DFT results

Task: estimate the HSE06@PBE result for O3-NaRhO2.
Answer: calculated minimum direct band gap 3.255 eV
When NaRhO2 (R-3m) is measured, the band gap is 1.8 eV (298 K, UV-vis diffuse reflectance).

Q: What does HSE06@PBE give for potassium tetrabromoplatinate(II) in P4/mmm?
A: The calculated minimum direct band gap is 2.780 eV.

Q: What does DFT-LDA give for sphalerite zinc telluride?
A: The calculated minimum direct band gap is 1.103 eV.
As measured, it has a band gap of 2.26 eV.

Q: What does GLLB-SC give for cubic cesium potassium antimonide (at 3 GPa)?
A: The calculated minimum direct band gap is 3.326 eV.
Measurements on CsK2Sb (Fm-3m) at ambient pressure find a band gap of 1.0 eV.

Q: What does GGA-PBEsol give for sulvanite-type copper vanadium selenide?
A: The calculated minimum direct band gap is 1.214 eV.

Task: estimate the GW (G0W0@LDA) result for InAlP2 in P-4m2 (-3.6% uniaxial strain along [100], other dimensions held).
Answer: calculated minimum direct band gap 2.229 eV
In experiments on Al0.5In0.5P (alloy, F-43m), the smallest direct gap is 2.61 eV (film, 6e+17 carriers per cm³, p-type cladding layer in laser structure, photoreflectance).

Q: What does HSE06@PBE give for antifluorite lithium sulfide in Fm-3m?
A: The calculated minimum direct band gap is 5.418 eV.

Task: estimate the WC result for thallium bismuth sulfide in R-3m.
Answer: calculated minimum direct band gap 0.154 eV
Experiment gives it a band gap of 0.4 eV.